First-principles data

Q: What does SevenNet-l3i5 (machine-learned potential) give for cubic RbTaF6 (No. 225)?
A: The volume is 26.8 Å³/atom.

In the lab, MgTe (P63mc) shows a volume of 32.42 Å³/atom (diffraction).
Q: What does PBEsol give for cubic MgTe (No. 216)?
A: The volume is 33.4 Å³/atom.

Q: What does r2SCAN give for hexagonal Ti4PbGe (No. 187)?
A: The volume is 17.3 Å³/atom.

Q: What does rVV10 give for trigonal Ta2TiSi2C5 (No. 156)?
A: The volume is 12.7 Å³/atom.

Task: estimate the r2SCAN result for triclinic Mg2Zn3CdSe4Te2 (No. 1).
Answer: volume 26.9 Å³/atom

Q: What does r2SCAN+SOC give for SrMgPtGe2 (I-4m2)?
A: The volume is 20.4 Å³/atom.

Q: What does PET-OMAD-S (machine-learned potential) give for trigonal PbSn2Se3 (No. 164)?
A: The volume is 27.0 Å³/atom.

Task: estimate the PBEsol result for monoclinic CsTl2InBr4 (No. 10).
Answer: volume 37.7 Å³/atom

Task: estimate the HSE06 result for monoclinic NaHS (No. 11).
Answer: volume 17.3 Å³/atom

Measurements on unstrained WO3 (P21/c) find a volume of 13.24 Å³/atom (diffraction).
Q: What does PET-MAD-S 1.6 (machine-learned potential) give for monoclinic WO3 (P21/c) (+1% uniaxial strain along [010])?
A: The volume is 13.6 Å³/atom.

Task: estimate the PBEsol result for tetragonal AgCd2AlTe4 (No. 121) ((001)-plane biaxial strain: -1.5%).
Answer: volume 31.6 Å³/atom

Task: estimate the LAK result for hexagonal Zr2S (No. 194).
Answer: volume 21.2 Å³/atom